## ZrV2 (#139)
PBEsol results
volume: 16.0 Å³ per atom
lab value: ZrV2 (Fd-3m): volume 17.15 Å³/atom (diffraction)

## TaNi5 (#65), ε_biax = -0.75% in the (001) plane
r2SCAN results
remark: without LO-TO splitting
highest zone-center phonon: 280 cm⁻¹

## MgAg2SnTe4 (#82), +1.2% uniaxial strain parallel to [100]
MACE-MPA-0 (machine-learned potential) results
volume: 34.7 Å³ per atom

## MoGeSi (#189)
PBEsol results
density of states within about 0.2 eV of the Fermi level: 0.639 states/eV per atom

## ordered Sn0.25Si0.125Ge0.625 (#8)
HSE06 results
calculated smallest direct gap: 0.414 eV

## Ba2Pb2P2O (I4/mmm)
PBEsol results
elastic constant C33: 95.36 GPa
elastic constant C44: 18.93 GPa
Poisson's ratio (Hill average): 0.272
longitudinal speed of sound in a polycrystal: 3.615 km/s
transverse speed of sound in a polycrystal: 2.022 km/s
elastic Debye temperature: 223.0 K

## NiV2O6 (C2/m)
PBEsol results
shear modulus (Hill average): 25.84 GPa
Young's modulus (Hill average): 68.37 GPa
largest spin moment on one atom: 1.461 μB
Poisson's ratio (Hill average): 0.323
longitudinal speed of sound in a polycrystal: 5.062 km/s
transverse speed of sound in a polycrystal: 2.588 km/s

## La3NiAl5 (#189)
SevenNet-0 (machine-learned potential) results
remark: without LO-TO splitting
highest zone-center phonon: 248 cm⁻¹

## Sb4TeSe5 (Cm)
r2SCAN+D3(BJ) results
remark: doubtful: the gap is so narrow that the bands may be inverted
hole mass (harmonic mean over directions): 0.496 m_e

## LiTlSSe (#24)
BLYP results
formation energy: -0.73 eV per atom

## ZrMo3CN (Imm2)
SevenNet-0 (machine-learned potential) results
remark: without LO-TO splitting
highest zone-center phonon: 602 cm⁻¹

## TiRu3 (P63/mmc)
r2SCAN results
calculated band gap: 0.00 eV

## ordered GaP0.2As0.6Sb0.2 (#160), +2.25% uniaxial strain parallel to [11-20]
N12 results
lowest optical phonon at the zone centre (negative if imaginary): 39.93 cm⁻¹

## MgZn2P2 (#164)
MS2 results
remark: doubtful: it includes the strain energy of another functional's geometry
formation energy: -0.37 eV per atom

## ScWV4 (F-43m)
rMS-RPBEl results
calculated band gap: 0.00 eV

## TiSe3 (titanium triselenide) (#63)
rVV10 results
volume: 22.6 Å³ per atom

## YRhNiB2C (#119)
LAK results
density of states within about 0.2 eV of the Fermi level: 0.199 states/eV per atom

## MoHgInF6 (#149)
r2SCAN+rVV10 results
remark: doubtful: it relaxed to a cell whose proportions differ from the given one's by over 8%
volume: 19.5 Å³ per atom

## Cs3SeO4F (#215)
r2SCAN results
remark: doubtful
hole mass (harmonic mean over directions): 2.763 m_e

## RbYIn2Cl6 (R3)
PBEsol results
static dielectric constant: 11.8

## ZrS (P4/nmm), +1.6% biaxial strain in the (110) plane
r2SCAN results
calculated band gap: 0.00 eV
lab value: unstrained ZrS (NaCl type, Fm-3m): band gap 0 eV (a metal, no gap)

## ScRhPtAu (Pmmm)
SCAN results
density of states within about 0.2 eV of the Fermi level: 0.761 states/eV per atom
mean Fermi velocity: 3.385 10⁵ m/s

## AlGeP (#156)
PBEsol results
formation energy: -0.33 eV per atom

## SrCa5Se6 (#12)
PBEsol results
volume: 26.0 Å³ per atom